Simulation summary

Task: estimate the HSE06@PBE result for InGa2Al3As6 in Cm (ε_biax = -1% in the (001) plane).
Answer: computed band gap 1.41 eV

Task: estimate the PBEsol result for ordered In0.2Al0.8N in R-3m (ε_biax = -1.5% in the (0001) plane).
Answer: computed band gap 2.85 eV
As measured, In0.2Al0.8N (alloy, P63mc) has a band gap of 4.24 eV (film, along c, 300 K, spectroscopic ellipsometry).

Task: estimate the PBE result for MgCdZnO3 in P-3m1 (+2% biaxial strain in the (11-20) plane).
Answer: computed band gap 0.87 eV

Q: What does PBE give for CdHgMg2Se4 in Pmm2 (strained +4.5% in shear between [010] and [100])?
A: The computed band gap is 0.87 eV.

Task: estimate the r2SCAN result for Hg4SSeTe2 in P3m1 (uniaxial [0001] strain of +2.4%, laterally clamped).
Answer: computed band gap 0.00 eV

Q: What does AM05 give for HfGeO4 in P-4m2?
A: The computed band gap is 1.22 eV.

Task: estimate the HSE06@PBE result for InAlO3 in C2/m.
Answer: computed band gap 3.81 eV

Q: What does HSE03 give for NaAsSe2 in R-3m?
A: The computed band gap is 1.15 eV.
When NaAsSe2 (Pc) is measured, the band gap is 1.75 eV (powder, optical absorption edge).

Task: estimate the LDA+SOC result for an atomically thin sheet of TiSSe (in-plane uniaxial ε = +2.4%, ⊥ shortest lattice translation, other dimensions kept constant).
Answer: computed band gap 0.00 eV

Q: What does optB86b-vdW give for Ru3SnC in Pm-3m?
A: The computed band gap is 0.00 eV.

Q: What does LDA give for W2HfSnS8 in C2/m?
A: The computed band gap is 0.00 eV.

Q: What does GLLB-SC give for Y2O3 in R-3c (+1.5% biaxial strain in the (0001) plane, other dimensions held)?
A: The computed band gap is 8.02 eV.
Measurements on unstrained Y2O3 (Ia-3) find a band gap of 5.6 eV (approximate).

Q: What does PBE give for SnGe5N8 in F-43m (-1.6% uniaxial strain along [001])?
A: The computed band gap is 1.43 eV.

Task: estimate the LDA+SOC result for clausthalite (PbSe) (remark: doubtful: the gap is so narrow that the bands may be crossed or inverted).
Answer: computed band gap 0.07 eV
Experimentally, it has a band gap of 0.28 eV (cubic, 298 K).

Q: What does PBEsol give for NiSi in F-43m (at 12 GPa)?
A: The computed band gap is 0.00 eV.
Measurements on NiSi (Pnma) at ambient pressure find a band gap of 0 eV (a metal, no gap).

Task: estimate the HSE06@PBE result for Li2TaNbO6 in C2 (+1% uniaxial strain along [001], other dimensions held).
Answer: computed band gap 5.80 eV

Task: estimate the HSE06@PBE result for MgCdSn2O6 in R3 (-0.5% biaxial strain in the (0001) plane).
Answer: computed band gap 3.39 eV

Task: estimate the HSE06@PBE result for ZrSiC2 in P3m1 (P3m1 order with 38% unlike pairs).
Answer: computed band gap 0.85 eV

Task: estimate the r2SCAN result for InNaSe in P4/mmm.
Answer: computed band gap 0.00 eV

Q: What does PBE give for Ba2MnNiO6 in P4/mmm (uniaxial [110] strain of +1%, laterally clamped)?
A: The computed band gap is 0.00 eV.

Task: estimate the PBE result for hexagonal Lu2O3.
Answer: computed band gap 3.97 eV
Experiment gives Lu2O3 (Ia-3) a band gap of 5.5 eV.

Task: estimate the HSE06@PBE result for ordered Na0.25Li0.75H in Pmmm ((100) plane strained biaxially by +1.5%, remaining dimensions unchanged).
Answer: computed band gap 4.27 eV

Task: estimate the HSE06@PBE result for Zn3S2Se in P3m1 (ε_biax = +1.5% in the (0001) plane).
Answer: computed band gap 2.47 eV

Q: What does mBJ give for Ca3PbF8 in Cmmm?
A: The computed band gap is 6.65 eV.

Q: What does WC give for paraelectric LiNbO3 in R-3c?
A: The computed band gap is 2.54 eV.
Measurements on LiNbO3 (R3c) find a band gap of 4.09 eV (UV absorption edge).

Task: estimate the PBEsol result for CoAgCuPd in P3m1 (ε_biax = +1.6% in the (0001) plane).
Answer: computed band gap 0.00 eV

Task: estimate the WC result for ordered W0.75Mo0.25O3 in Pmm2 (ε_biax = -2.4% in the (001) plane).
Answer: computed band gap 0.15 eV

Task: estimate the PBE+D3 result for Ga3AlP4 in P3m1 (on the lattice of Ga3AlAs4).
Answer: computed band gap 0.77 eV

Q: What does PBEsol give for WMoP2As2 in Cm (+1% uniaxial strain along [001])?
A: The computed band gap is 0.00 eV.

Q: What does GW (G₀W₀@PBE) give for orthorhombic Ca2Si (strained +5.4% in shear between [100] and [010])?
A: The computed band gap is 0.61 eV.
Measurements on unstrained Ca2Si (Pnma) find a band gap of 0.9 eV (298 K, from conductivity slope or optical absorption edge, not stated which).

Q: What does HSE06@PBE give for BaMgTe2O7 in Ama2 (+3% uniaxial strain along [100], other dimensions held)?
A: The computed band gap is 3.62 eV.

Q: What does LAK give for Ni2AlSe2 in I4/mmm?
A: The computed band gap is 0.00 eV.